{"compound": "PtCo4Fe", "space_group": "P6/mmm, No. 191", "method": "HISS", "largest spin moment on one atom [μB]": 3.370}
{"compound": "MoCs2Br5I", "space_group": "I4mm, No. 107", "system": "-0.75% biaxial strain in the (001) plane", "method": "HSE", "remark": "doubtful: the run may have ended in a false, metastable or unconverged electronic or spin state", "largest spin moment on one atom [μB]": 1.863}
{"compound": "FeSbO4", "space_group": "I41md, No. 109", "system": "+2.4% biaxial strain in the (001) plane", "method": "HSE03", "remark": "doubtful: the result may have an error that comes from the set-up or the analysis", "largest spin moment on one atom [μB]": 4.166}
{"compound": "CeZrSbO6", "space_group": "P312", "method": "HSE", "largest spin moment on one atom [μB]": 0.980}
{"compound": "Ga8RuU2", "space_group": "P4/mmm, No. 123", "system": "+0.8% uniaxial strain along [001]", "method": "HSE", "remark": "not the ground state; doubtful", "largest spin moment on one atom [μB]": 2.360, "energy relative to the unstrained cell [meV/atom]": 0.531, "uniaxial stress, positive in tension [GPa]": 1.192}
{"compound": "V2NdBaO5", "space_group": "P4/mmm, No. 123", "method": "PBEsol+SOC", "largest spin moment on one atom [μB]": 2.897, "largest orbital moment on one atom, in size [μB]": 1.792}
{"compound": "VCaO2", "space_group": "C2/m, No. 12", "method": "HSE", "largest spin moment on one atom [μB]": 2.529}
{"compound": "Cs2MnCl5Br", "space_group": "I4mm", "system": "spins up-up-down", "method": "BLYP", "largest spin moment on one atom [μB]": 2.924, "energy relative to the parallel start [meV per Mn atom]": -1.114}
{"compound": "DyHO2", "space_group": "P21/m, No. 11", "method": "r²SCAN", "largest spin moment on one atom [μB]": 4.849, "expt.": "ordered moment = 9.4 μB (monoclinic, for Dy, 4.2 K)"}
{"compound": "Rh2FeS4", "space_group": "P-1, No. 2", "method": "HSE", "remark": "doubtful: the run may have ended in a false, metastable or unconverged electronic or spin state", "largest spin moment on one atom [μB]": 1.992}
{"compound": "InCrF6", "space_group": "R-3, No. 148", "method": "HSE", "largest spin moment on one atom [μB]": 2.858}
{"compound": "AgTiF6", "space_group": "P-1, No. 2", "method": "LDA+U", "largest spin moment on one atom [μB]": 0.571}
{"compound": "SnB2VO6", "space_group": "R-3, No. 148", "method": "HSE", "largest spin moment on one atom [μB]": 1.012}
{"compound": "Ca2LaRuO6", "space_group": "P-1", "method": "HLE17", "largest spin moment on one atom [μB]": 2.150}
{"compound": "Ir6MnTa", "space_group": "P4/mmm, No. 123", "system": "spins parallel", "method": "MGGAC", "largest spin moment on one atom [μB]": 3.696}
{"compound": "Mn2CaO5", "space_group": "Pmmn, No. 59", "system": "on the lattice of CaV2O5", "method": "HSE", "largest spin moment on one atom [μB]": 2.845}
{"compound": "Ti2SiCrC4", "space_group": "P3m1, No. 156", "method": "r²SCAN", "largest spin moment on one atom [μB]": 2.256}
{"compound": "MnMg3O4", "space_group": "Pmmm, No. 47", "system": "+1.6% biaxial strain in the (010) plane, other dimensions held", "method": "GGA-PBEsol", "largest spin moment on one atom [μB]": 4.336, "magnetocrystalline anisotropy (positive for an easy axis) [meV/atom]": 0.003, "magnetocrystalline anisotropy per volume (positive for an easy axis) [MJ/m³]": 0.051, "orbital moment of the most magnetic element [μB]": -0.001, "energy relative to the unstrained cell [meV/atom]": 5.060, "mean in-plane stress, positive in tension [GPa]": 5.423}
{"compound": "H8Ni3P2O12", "space_group": "P21/c, No. 14", "method": "AK13", "largest spin moment on one atom [μB]": 1.731}
{"compound": "cubic Mn7LaO12", "system": "at 2 GPa", "method": "HSE", "largest spin moment on one atom [μB]": 3.938, "expt.": "Mn7LaO12 (C2/m): ordered moment = 3.86 μB (for Mn, the largest, on the A-site manganese, at 1.5 K, by neutron diffraction, on a powder)"}
{"compound": "RhNiCsCl6", "space_group": "P-31m, No. 162", "system": "+1.5% shear strain between [11-20] and [1-100]", "method": "HSE", "largest spin moment on one atom [μB]": 1.522}
{"compound": "MnBeO2", "space_group": "I-42d, No. 122", "system": "on the lattice of BeMgO2", "method": "HSE", "largest spin moment on one atom [μB]": 4.495}
{"compound": "CoP2O6", "space_group": "P-31m, No. 162", "method": "WC", "remark": "not the ground state", "largest spin moment on one atom [μB]": 2.560}
{"compound": "MnCdS2", "space_group": "Cm, No. 8", "method": "DFT-LDA", "largest spin moment on one atom [μB]": 3.913}
{"compound": "ZnCuP2O7", "space_group": "C2/c, No. 15", "method": "AK13", "largest spin moment on one atom [μB]": 0.720}
{"compound": "HfNi2BaO6", "space_group": "R-3c, No. 167", "method": "r²SCAN", "largest spin moment on one atom [μB]": 1.010}
{"compound": "FeKSe2", "space_group": "C2/c, No. 15", "system": "+1.5% biaxial strain in the (001) plane", "method": "DFT-LDA", "largest spin moment on one atom [μB]": 2.764, "expt.": "unstrained FeKSe2 (C2/c): ordered moment = 3 μB (powder, for Fe, neutron diffraction)"}
{"compound": "CrCsS2O8", "space_group": "P-3, No. 147", "method": "DD-r²SCANH", "largest spin moment on one atom [μB]": 2.882}
{"compound": "rhombohedral CrLaO3", "system": "+3% biaxial strain in the (10-10) plane", "method": "GGA-PBEsol", "largest spin moment on one atom [μB]": 2.562, "energy relative to the unstrained cell [meV/atom]": 10.39, "mean in-plane stress, positive in tension [GPa]": 6.770, "expt.": "unstrained CrLaO3 (Pnma): ordered moment = 2.49 μB (powder, for Cr, neutron diffraction)"}
{"compound": "TbNaO2", "space_group": "Imma, No. 74", "method": "r²SCAN", "largest spin moment on one atom [μB]": 5.836}
{"compound": "MgVO3", "space_group": "Cmcm", "system": "-3% biaxial strain in the (010) plane, other dimensions held", "method": "OFR2", "largest spin moment on one atom [μB]": 0.982, "median energy of the optical transitions [eV]": 7.088}
{"compound": "Fe3N2", "space_group": "I4/mmm, No. 139", "system": "spins alternating (100) planes", "method": "HSE", "largest spin moment on one atom [μB]": 3.719}